Computed values

Q: What does r²SCAN+U give for triclinic Cr2VO5 (P-1, No. 2)?
A: The calculated band gap is 0.80 eV.

Q: What does PBE0 give for BaPb2F6 (P3)?
A: The net magnetic moment is 0.00 μB/atom.

Q: What does r²SCAN+U give for monoclinic Cs4V3F10 (C2/m, No. 12)?
A: The largest atomic moment is 2.21 μB, the magnetisation is 0.00 T and the lead of parallel spins over the best other order is -79 meV per magnetic atom.

Q: What does DFT (PBE) give for LiLaAl2B6 (I4/mmm)?
A: The net magnetic moment is 0.00 μB/atom.

Task: estimate the DFT (PBE) result for orthorhombic Cs3TeI (Pnma, No. 62).
Answer: calculated band gap 1.49 eV

Q: What does DFT (r2SCAN) give for orthorhombic Ag2VO4 (Cmcm, No. 63) (remark: the magnetic order is undecided)?
A: The net magnetic moment is 0.00 μB/atom.

Q: What does r²SCAN+rVV10 give for hexagonal Fe(OH)Cl (P63mc, No. 186)?
A: The largest atomic moment is 3.36 μB, the magnetisation is 0.00 T and the lead of parallel spins over the best other order is -2 meV per magnetic atom.

When VBr3 (R-3) is measured, the formation enthalpy is -433.5 kJ/mol, or -1.123 eV/atom (298 K).
Task: estimate the r²SCAN+U result for triclinic VBr3 (P-1, No. 2).
Answer: formation energy -1.05 eV/atom

Q: What does DFT (r2SCAN) give for Pt2NiGe (I4/mcm)?
A: The volume is 13.9 Å³/atom.

Q: What does HSEsol give for triclinic SrCaP2Se6 (P-1, No. 2)?
A: The formation energy is -1.07 eV/atom.

Task: estimate the DFT (r2SCAN) result for tetragonal CsPdSn (I-42m, No. 121).
Answer: calculated band gap 0.36 eV

Task: estimate the hybrid DFT (HSE06) result for NbS2Br2 (P-1).
Answer: calculated least direct gap 2.48 eV

Q: What does DFT (PBE) give for orthorhombic Li3MnO4 (Pmn21, No. 31)?
A: The density is 2.71 g/cm³, the energy above competing phases is -81 meV/atom and the cohesive energy is 4.59 eV/atom.

Task: estimate the DFT (PBE) result for tetragonal NaBaVS4 (I-4, No. 82).
Answer: density 2.93 g/cm³, energy above competing phases 61 meV/atom and cohesive energy 4.22 eV/atom

Task: estimate the the Hubbard-I limit (on PBEsol, with multiplets scaled to measurement) result for orthorhombic Li3EuMoN4 (I222, No. 23).
Answer: charge-transfer energy from the filled bands to the 4f shell 1.6 eV and valence of the lanthanide in the Hubbard-I limit 3

Task: estimate the DFT (r2SCAN) result for Ca3Co7Ni2B6 (Cmmm).
Answer: volume 10.7 Å³/atom

Task: estimate the vdW-DF3-opt2 result for orthorhombic Y2NI2F (Pccm, No. 49).
Answer: net magnetic moment 0.00 μB/atom

Q: What does DFT (PBE) give for orthorhombic LuAlB8 (Cmmm, No. 65)?
A: The volume is 9.8 Å³/atom.

Task: estimate the r²SCAN+U+rVV10 result for rhombohedral Rb2CuMnCl6 (R-3m, No. 166).
Answer: largest atomic moment 4.34 μB, magnetisation 0.20 T, size of the spin polarisation at Fermi level 100 % and lead of parallel spins over the best other order 19 meV per magnetic atom

Task: estimate the DFT (r2SCAN) result for La2Zr3SnSi3 (P21).
Answer: formation energy -0.83 eV/atom

Q: What does DFT (r2SCAN) give for orthorhombic NaY(CO3)2 (P222, No. 16)?
A: The formation energy is -2.23 eV/atom.

Q: What does DFT (r2SCAN) give for NbCoSn (F-43m)?
A: The calculated least direct gap is 1.54 eV.

Task: estimate the DFT (r2SCAN) result for tetragonal Cd2UF7 (I4/mmm, No. 139).
Answer: density 7.82 g/cm³, cohesive energy 4.44 eV/atom and states at Fermi level 0.15 per eV per atom

Q: What does r²SCAN+rVV10 give for monoclinic LiPt2AlO6 (C2/m, No. 12)?
A: The density is 7.82 g/cm³, the energy above competing phases is 107 meV/atom and the cohesive energy is 4.99 eV/atom.